Simulation summary

| Crystal | Symmetry | Case | Functional | Result | observed |
|---|---|---|---|---|---|
| TiVSn2O8 | Immm, No. 71 | - | HSE03 | maximum spin magnetic moment on a single atom 1.000 μ_B | - |
| MoFe4 | Fmmm, No. 69 | - | PBEsol+DMFT | largest screened d-shell local moment in the paramagnetic phase 1.973 μ_B; maximum instantaneous local moment of a d shell 2.458 μ_B | - |
| Rb2InH5 | I4mm | - | r2SCAN | reciprocal of the direction-averaged inverse hole effective mass 1.069 m0 | - |
| yttrium monoaluminate (YAlO3) | R32, No. 155 | - | PET-OMAD-S (machine-learned potential) | mean atomic volume 11 A^3/atom | YAlO3 (P63/mmc): volume 12.34 Å³/atom (diffraction) |
| CuInSn | F-43m, No. 216 | - | PET-OMAD-S (machine-learned potential) | Hill shear modulus 18.57 GPa; VRH-averaged elastic modulus E 50.86 GPa; C11 98.49 GPa; C12 48.37 GPa; C44 15.16 GPa; ν_VRH 0.370 | - |
| B7NSb6 | R3, No. 146 | - | PET-OMat-S+D3(BJ) (machine-learned potential) | C44 86.88 GPa; ν_VRH 0.180; longitudinal wave speed c_L in a polycrystal 6.275 km/s; speed of sound (shear waves, polycrystal) 3.921 km/s; Debye temperature Θ_D from the average sound velocity 514.9 K | - |
| C-type yttrium(III) oxide | - | - | PBEsol | lowest zone-centre optic mode frequency (negative when imaginary) 108.0 1/cm | - |
| MgHfSiO5 | Cc, No. 9 | at 12 GPa | HSE06 | calculated direct gap E_g,dir 6.313 eV | - |
| Al2PBi | I-42d, No. 122 | - | B1WC | calculated band-gap energy 1.6 eV | - |
| Ti4Ag | I4/mmm | - | optB86b-vdW | DOS within ~0.2 eV of E_F 1.290 states/eV per atom | - |
| NaTlCdS2 | C2/m, No. 12 | - | optB88-vdW | mean atomic volume 26 A^3/atom | - |
| gold (Au) | Fm-3m, No. 225 | - | PBEsol | C44 35.22 GPa; ν_VRH 0.435; longitudinal wave speed c_L in a polycrystal 3.279 km/s; speed of sound (shear waves, polycrystal) 1.114 km/s; Debye temperature Θ_D from the average sound velocity 146.7 K | C44 42 GPa (fcc, 298 K), Poisson's ratio 0.42, longitudinal speed of sound 3240 m/s (293 K, hard-drawn), transverse speed of sound 1.2 km/s (approximate), Debye temperature 165 K (compiled low-temperature limit) |
| B2 RhAl | Pm-3m | -2% uniaxial strain along [110] | LDA (VWN) | DOS within ~0.2 eV of E_F 0.318 states/eV per atom; mean Fermi velocity ⟨v_F⟩ 5.186 10⁵ m/s | - |
| rock-salt ZnO | Fm-3m | +0.5% uniaxial strain along [001] | rigid-ion Morse (force field) | strain-induced change in total energy 0.177 meV/atom; uniaxial tensile stress (negative in compression) 1.237 GPa | - |
| Pt2Pd2In | Immm, No. 71 | - | PET-OMat-S (machine-learned potential) | formation enthalpy -0.2 eV atom⁻¹ | - |
| Ag2POF5 | Imm2, No. 44 | - | PBEsol | formation enthalpy -1.7 eV atom⁻¹ | - |